First-principles data

[SevenNet-0 (machine-learned potential)] AlGaIn₂S₆ (space group P6̄m2): mean atomic volume = 21.6 Å^3/atom
[PBEsol] double perovskite WFeBa₂O₆ (space group Fm3̄m): mean atomic volume = 13.0 Å^3/atom; vs measured: volume = 13.46 Å³/atom (diffraction)
[PET-OMat-S (machine-learned potential)] In₄BSb₅ (space group Cm): mean atomic volume = 32.1 Å^3/atom
[PBE] trirutile-type nickel tantalate: mean atomic volume = 11.6 Å^3/atom; vs measured: volume = 11.33 Å³/atom (diffraction)
[r2SCAN] RbScRu2O6 (space group I-42m): mean atomic volume = 11.7 Å^3/atom
[rigid-ion Morse (force field)] rutile germanium dioxide (space group P4₂/mnm), (001)-plane biaxial strain: +0.5%: mean atomic volume = 9.5 Å^3/atom; vs measured: unstrained GeO2 (P42/mnm): volume = 9.21 Å³/atom (diffraction)
[rigid-ion Morse (force field)] Ge3SiO8 (space group R-3), +1.2% biaxial strain in the (0001) plane: mean atomic volume = 8.8 Å^3/atom
[PBE] PtHf₃ (space group P6₃/mmc): mean atomic volume = 19.9 Å^3/atom
[CHGNet 0.3.0 (machine-learned potential)] β-silicon nitride, (0001)-plane biaxial strain: +1%: mean atomic volume = 10.8 Å^3/atom; vs measured: unstrained Si3N4 (P63/m): volume = 10.39 Å³/atom (150 K, diffraction)
[r²SCAN+D3(BJ)-ATM] In₂Ag₂SeS₃ (space group C2): mean atomic volume = 25.1 Å^3/atom
[MACE-MPA-0 (machine-learned potential)] Rh₃LuC (space group Pm3̄m): mean atomic volume = 14.1 Å^3/atom
[PBE] Pb4S3Te (space group Cc), P1 order with 42% unlike pairs: mean atomic volume = 29.0 Å^3/atom
[SevenNet-0 (machine-learned potential)] Fe3SO6 (space group R3): mean atomic volume = 13.1 Å^3/atom
[PBEsol] PZT 50/50 (space group P4mm): mean atomic volume = 13.4 Å^3/atom
[PET-OMat-S (machine-learned potential)] NbVN₂ (space group P6̄m2), (112̄0)-plane biaxial strain: +2%: mean atomic volume = 10.1 Å^3/atom
[LDA] CsSc3Au2Te6 (space group C2/m), -1.5% uniaxial strain along [010]: mean atomic volume = 28.6 Å^3/atom